Calculations on rock-salt yttrium monoselenide [Fm-3m, No. 225] with DFT (PBE) yield a volume per atom of 24.0 Å³/atom. Measurements on it find a volume of 23.76 Å³/atom (diffraction).
Calculations on TiAg [P4/nmm] with DFT (PBEsol) yield a volume per atom of 16.4 Å³/atom. As measured, TiAg (P4/mmm) has a volume of 17.17 Å³/atom (diffraction).
Calculations on cubic IrNb3 [Pm-3n, No. 223] with DFT (PBEsol) yield a volume per atom of 16.7 Å³/atom. In experiments on IrNb3 (Pm-3n), the volume is 16.92 Å³/atom (diffraction).
Calculations on rutile NiF2 [P42/mnm] (-1.6% biaxial strain in the (001) plane) with DFT (PBEsol) yield a volume per atom of 10.7 Å³/atom. As measured, unstrained NiF2 (P42/mnm) has a volume of 11.12 Å³/atom (diffraction).
Calculations on spinel MgNi2O4 with MACE-MPA-0 (machine-learned potential) yield a volume per atom of 10.4 Å³/atom.
Calculations on hexagonal Pb2W [P6_222, No. 180] (under biaxial strain of +2% in the (0001) plane) with PET-MAD-S 1.6 (machine-learned potential) yield a volume per atom of 22.6 Å³/atom.
With DFT (LDA), we obtain for InB4Sb5 [R3m] a volume per atom of 20.6 Å³/atom.
Calculations on Sn2GeC2 [Imm2] with DFT (r2SCAN) (remark: doubtful: the cells may differ in a second way, such as a distortion that only some of them made, so their differences needn't come from the stated change) yield a volume per atom of 19.3 Å³/atom.
Calculations on 3R-molybdenum(IV) selenide (under biaxial strain of -1.5% in the (0001) plane) with PBE+D3(BJ) yield a volume per atom of 19.3 Å³/atom.
Calculations on orthorhombic In2NP [Pmc2_1, No. 26] (-2% [100] uniaxial strain) with DFT (PBEsol) yield a volume per atom of 19.8 Å³/atom.
Calculations on tetragonal As2Ga3N [I-4m2, No. 119] with DFT (r2SCAN) yield a volume per atom of 18.4 Å³/atom.
With DFT (PBEsol), we obtain for orthorhombic P4Sr3 [Fdd2, No. 43] a volume per atom of 25.1 Å³/atom. Experimentally, it has a volume of 25.90 Å³/atom (diffraction).
With PET-OMAD-S (machine-learned potential), we obtain for Na2SnPbI6 [P4/mmm] (at 6 GPa) a volume per atom of 37.3 Å³/atom.
With DFT (PBE), we obtain for tetragonal GeSi5 [I-4m2, No. 119] a volume per atom of 20.9 Å³/atom.
With GFN1-xTB (tight binding), we obtain for monoclinic ordered InP0.875As0.125 [Cm, No. 8] a volume per atom of 26.8 Å³/atom.
Calculations on orthorhombic Ag3Ni [Cmmm, No. 65] with PET-OMat-S (machine-learned potential) yield a volume per atom of 16.0 Å³/atom.
With LAK, we obtain for A15 trivanadium silicide [Pm-3n, No. 223] a volume per atom of 13.3 Å³/atom. As measured, V3Si (Pm-3n) has a volume of 13.24 Å³/atom (diffraction).
With DFT (PBEsol), we obtain for trigonal C6Si5Sn [P3m1, No. 156] (under biaxial strain of -1.5% in the (10-10) plane) a volume per atom of 11.0 Å³/atom.
Calculations on monoclinic Bi2Ge2Se2Te3 [Cm, No. 8] with DFT (PBEsol) yield a volume per atom of 29.4 Å³/atom.
Calculations on orthorhombic ruthenium ditelluride (+1.2% [100] uniaxial strain) with PET-MAD-S 1.6 (machine-learned potential) yield a volume per atom of 23.2 Å³/atom. Experimentally, unstrained RuTe2 (Pnnm) has a volume of 22.66 Å³/atom (diffraction).
Calculations on monoclinic Cd3GeIn2O8 [Cm, No. 8] (under biaxial strain of -0.5% in the (001) plane) with SevenNet-0+D3(BJ) (machine-learned potential) yield a volume per atom of 13.8 Å³/atom.
Calculations on ilmenite-type lithium metaniobate [R-3, No. 148] (under biaxial strain of +2.4% in the (0001) plane) with DFT (PBE) yield a volume per atom of 12.2 Å³/atom. As measured, unstrained LiNbO3 (R-3) has a volume of 11.26 Å³/atom (diffraction).
With DFT (PBEsol), we obtain for MgZn4S5 [R3m] a volume per atom of 19.9 Å³/atom.
With PET-MAD-S 1.6 (machine-learned potential), we obtain for trigonal AgAuSn2 [P-3m1, No. 164] a volume per atom of 23.2 Å³/atom.